Hf3TiO8 in Cmmm by DFT-LDA => calculated bandgap energy 2.67 eV
BeCd3O4 in P3m1 by DFT (PBE) (remark: doubtful: the gap is so narrow that the bands may be inverted) => hole effective mass (harmonic mean over directions) 0.195 m0
CuAu-ordered GaAlN2, [110], [001] shear strain component = +3% by GW (G0W0 from PBE) => calculated smallest valence-to-conduction band gap at the same k-point 4.000 eV
InSbSe2Te in R3m by vdW-DF-cx (remark: doubtful: it includes the strain energy of another functional's geometry) => formation energy from the elements -0.29 eV atom⁻¹
WPI, sheet, -3% biaxial strain in its plane by DFT (PBE) => electronic density of states near the Fermi level (within about 0.2 eV) 0.683 states/eV per atom, strain-induced change in total energy 22.23 meV/atom, mean normal membrane stress (tension positive) -3.529 N/m
TiSTe, ultrathin sheet, uniaxial strain of +3% parallel to the shortest primitive vector by DFT (PBE) (remark: doubtful) => vacuum work function 4.99 eV
Ga3PAs2 in P3m1 by hybrid DFT (HSE06) => calculated smallest valence-to-conduction band gap at the same k-point 1.425 eV
Fe5B2Si in I4/mcm, (001)-plane biaxial strain: -0.8% by DFT (PBE) => out-of-plane strain ε⊥ for the (001) orientation 0.800 %
GeSiO4 in Cmmm, +1% uniaxial strain along [100] by PET-OMat-S+D3(BJ) (machine-learned potential) => volume 8.8 Å³ per atom
Rb4EuMg3F12 in R-3m by PBE+U => formation energy from the elements -3.55 eV atom⁻¹
LiCuBr2, ultrathin sheet, uniaxial ΔL/L0 = +0.5% along the in-plane direction orthogonal to a shortest lattice vector by HSE06+D3(BJ) => calculated bandgap energy 4.05 eV
Ga8Se7S in P3m1 by TASK (remark: doubtful) => average electron effective mass 0.51 m0
Se in C2/m by PET-MAD-S 1.6 (machine-learned potential) (remark: doubtful: it relaxed to a cell whose proportions differ from the given one's by over 8%) => volume 23.3 Å³ per atom; vs measured: Se (P21/c): volume = 30.13 Å³/atom (diffraction)
WV2ReS8 in P-6m2 by PBE+D3(BJ) => lattice constant a 3.149 Å, c 23.25 Å, ρ 6.056 g/cm^3, average nearest-neighbour interatomic distance 2.369 Å, shortest W–X distance (X in the first shell) 2.406 Å, longest W–X distance (X = first-shell neighbor) 2.406 Å
Ge3Si3N8 in R-3m, +2.4% strain along the [0001] axis, no transverse cell relaxation by HSE06@PBE => calculated bandgap energy 3.63 eV
InScN2 in P3m1, -1% uniaxial strain along [1-100] by DFT (PBEsol) => lattice constant a 3.513 Å, c 5.483 Å, ρ 5.286 g/cm^3, average nearest-neighbour interatomic distance 2.108 Å, shortest N–X distance (X in the first shell) 2.093 Å, longest N–X distance (X = first-shell neighbor) 2.177 Å